Calculated properties

Within SCAN+rVV10, GdPdBi [P4/nmm, No. 129] is found to have a DOS near E_F (about ±0.4 eV) of 0.605 states/eV per atom, a spin polarization ratio near the Fermi energy of -31.10 % and a largest local magnetic moment (spin contribution) of 6.991 Bohr magnetons.
A15 V3Pb [Pm-3n] was studied in HSE06, where its DOS near E_F (about ±0.2 eV) equals 0.701 states/eV per atom.
Ba2LaNbO6 [C2/m, No. 12] (+1.5% shear strain between [010] and [100]) was studied in HSE06+BSE (remark: doubtful), where its binding energy of the first direct exciton equals 0.637 eV, its spectral position of the lowest-energy bright exciton equals 4.317 eV and its index of refraction at 589 nm (excitons included) equals 2.232.
Fe3As2O8 [P-1] was studied in optB88-vdW+U, where its largest local magnetic moment (spin contribution) equals 3.746 Bohr magnetons.
ZrMnPd6 [P4/mmm, No. 123] was studied in r2SCAN, where its bulk modulus K equals 172 GPa.
Within WC, NiPd8In5 [Amm2, No. 38] (remark: doubtful: it includes the strain energy of another functional's geometry) is found to have an E_f of -0.40 eV/atom.
SrPtSb2O6 [R3] was studied in r2SCAN (remark: doubtful: it relaxed to a cell whose proportions differ from the given one's by over 8%), where its hole effective mass m_h* harmonically averaged over directions equals 4.286 mₑ.
InSiO [R-3m] was studied in MACE-MPA-0 (machine-learned potential) (remark: without LO-TO splitting), where its top zone-centre optical mode equals 389 cm⁻¹.
PtHgF6 [R-3, No. 148] (on the lattice of NiHgF6) was studied in HSE06, where its calculated E_gap equals 3.85 eV.
Within OFR2, Sr4MgO5 [I4/mmm, No. 139] is found to have a hole effective mass m_h* harmonically averaged over directions of 1.026 mₑ.
Within MEAM (force field), Fe7Al [I4/mmm, No. 139] (remark: without LO-TO splitting) is found to have a top zone-centre optical mode of 333 cm⁻¹.
Within HSE06, BaNiPdP4 [I-4m2, No. 119] (-1.5% uniaxial strain along [100]) is found to have a DOS near E_F (about ±0.2 eV) of 0.227 states/eV per atom, an elastic strain energy of 0.578 meV atom⁻¹ and a longitudinal stress in uniaxial tension (+) or compression (−) of -0.829 GPa.
Ni7Cu2 [C2/m, No. 12] was studied in AM05, where its DOS near E_F (about ±0.2 eV) equals 1.550 states/eV per atom, its spin polarization ratio near the Fermi energy equals -72.08 % and its largest local magnetic moment (spin contribution) equals 0.527 Bohr magnetons.
Within PBEsol+D3(BJ), barium zinc oxide [P4/nmm, No. 129] is found to have a cell volume per atom of 14.5 Å3/atom. When BaZnO2 (P3121) is measured, the volume is 16.84 Å³/atom (diffraction).
Mg4Pt2Ag [R-3m, No. 166] was studied in HSE06, where its calculated E_gap equals 0.00 eV.
Within HSE06, MnReIr8 [P4/m, No. 83] (spins 120° spiral) (remark: doubtful) is found to have an energy relative to the ferromagnetically initialized state of 15.14 meV per Mn atom.
Ti8SiC3 [R-3m, No. 166] was studied in PET-OMat-S (machine-learned potential), where its E_f equals -0.44 eV/atom.
Within HSE06, Sr2BiSbO4BrCl [Pm, No. 6] (at 8 GPa) is found to have a calculated E_gap of 4.32 eV.
Ni7Ge [P-6m2, No. 187] was studied in PBEsol, where its DOS near E_F (about ±0.2 eV) equals 1.549 states/eV per atom, its spin polarization ratio near the Fermi energy equals -59.75 %, its largest local magnetic moment (spin contribution) equals 0.531 Bohr magnetons, its Voigt–Reuss–Hill shear modulus equals 79.60 GPa, its polycrystalline Young's modulus (Hill) equals 213.2 GPa and its elastic stiffness c11 equals 342.3 GPa.
BaSrGeAs2 [P2_1, No. 4] (+1.5% biaxial strain in the (001) plane) was studied in r2SCAN, where its unit-cell parameter a equals 7.687 Å, its cell parameter along the b axis equals 9.673 Å, its unit-cell parameter c equals 8.602 Å, its ρ equals 4.845 g/cm^3, its mean distance to the closest neighbouring atom equals 2.729 Å and its smallest first-neighbour distance of barium equals 3.254 Å.
Within r2SCAN, WRu3 [Imm2] (-3% uniaxial strain along [001]) is found to have a unit-cell parameter a of 2.779 Å, a cell parameter along the b axis of 8.735 Å, a unit-cell parameter c of 4.599 Å, a ρ of 14.49 g/cm^3, a mean distance to the closest neighbouring atom of 2.669 Å and a smallest first-neighbour distance of ruthenium of 2.667 Å.
Ti5Ga [Cmmm, No. 65] was studied in HSE06, where its calculated E_gap equals 0.00 eV.
YbCo2Ga2 [I4/mmm, No. 139] was studied in r2SCAN+rVV10 (remark: doubtful: the average over energy may be far from the value at the Fermi level itself, and can even change the other way), where its DOS near E_F (about ±0.2 eV) equals 1.728 states/eV per atom.
Within MACE-MPA-0 (machine-learned potential), Sr2BiSbO2S3 [P-1, No. 2] (P-1 order with 80% unlike pairs) is found to have an aggregate shear-wave velocity V_S of 1.643 km/s and an elastic Debye temperature θ_D of 193.3 K.